Simulation summary

With MS-PBEl, we obtain for the ordered W0.6Mo0.4 (0001) surface (R-3m, rhombohedral) (9.1 Å thick layer) (remark: doubtful: it includes the strain energy of another functional's geometry) a surface formation energy of 3.71 J/m2.
With GGA-PBEsol, we obtain for the point defect Cu_Au in LiAuP2 (Cc, monoclinic) (1 of 10 replaced) a calculated occupied-unoccupied gap of 0.146 eV.
Calculations on the point defect Mg_Pd in TaPd (P4/nmm, tetragonal) (1 of 16 replaced) with GGA-PBEsol yield a density of electronic states g(E) within roughly 0.4 eV on either side of the Fermi level of 0.698 states/eV per atom.
Calculations on the (11-20) surface of SrTiO3 (R-3) (10.7 Å film) with HISS yield an ionisation energy of 7.34 eV. Measurements on SrTiO3 (cubic perovskite, Pm-3m) find an ionisation energy of 7.5 eV ((001) face, photoelectron spectroscopy).
Calculations on RhCo (I41/amd) with PET-OMat-S (machine-learned potential) yield a Hill shear modulus of 111.3 GPa, a modulus of elasticity (Hill average) of 217.8 GPa, a c11 of 151.0 GPa, a c12 of 32.49 GPa, a c13 of 21.49 GPa and a c33 of 173.6 GPa.
With HSE, we obtain for Li substituting for Cu in Rh3CuAl4 (Pmmm) (1 in 4) a density of electronic states g(E) within roughly 0.4 eV on either side of the Fermi level of 0.282 states/eV per atom.
Calculations on LuScCu2O2S2 (P4mm) with SevenNet-0 (machine-learned potential) yield an atomic volume of 14.2 Å3/atom.
With GGA-PBEsol, we obtain for Y2FeCo3 (P63/mmc, hexagonal) an atomic volume of 14.9 Å3/atom.
With DD-r²SCANH, we obtain for Lu2ZrTiO7 (Imma, orthorhombic) a median photon energy hν for optical transitions of 10.16 eV.
Calculations on the point defect Sn_Ga (12-fold site) in Y4PtGa12 (Im-3m, cubic) (1 of 24 replaced) with r²SCAN+SOC (remark: doubtful: it includes the strain energy of another functional's geometry) yield a substitutional energy of 0.71 eV.
Calculations on the Pd5Se (010) surface (C2/m, monoclinic) (10.8 Å thick layer) with DFT-LDA (remark: doubtful: it includes the strain energy of another functional's geometry) yield a surface formation energy of 1.52 J/m2.
With GGA-PBEsol, we obtain for FePtNi4 (P2/m, monoclinic) an atomic volume of 11.4 Å3/atom.
With SOGGA, we obtain for the point defect Ca_Ta in hexagonal TaB2 (1 of 24 replaced) (remark: doubtful: it includes the strain energy of another functional's geometry) a substitutional energy of 0.64 eV.
Calculations on the point defect Rh_Se (site 1 of 3) in HfSe3 (P21/m, monoclinic) (1 of 24 replaced) with HSE06+D3(BJ) yield a calculated largest energy gap near the Fermi level of 0.473 eV and a calculated occupied-unoccupied gap of 0.000 eV. As measured, undoped HfSe3 (ZrSe3 type, P21/m) has an optical gap of 1.02 eV (diffuse reflectance spectroscopy).
Calculations on the point defect V_Si^0 in YbRu2Si2 (I4/mmm, tetragonal) (simulation box of 25 atoms) with r²SCAN yield a mean outward displacement of first-shell atoms from the defect site of -0.086 Å and a largest displacement of a host atom of 0.106 Å.
Calculations on the (10-11) surface of Ti7Co6 (R-3m) (8.3 Å film) with r²SCAN yield an average nearest-neighbor distance of 2.401 Å, a z_max − z_min of the slab's atomic positions of 7.589 Å and a shortest interatomic distance of 2.344 Å.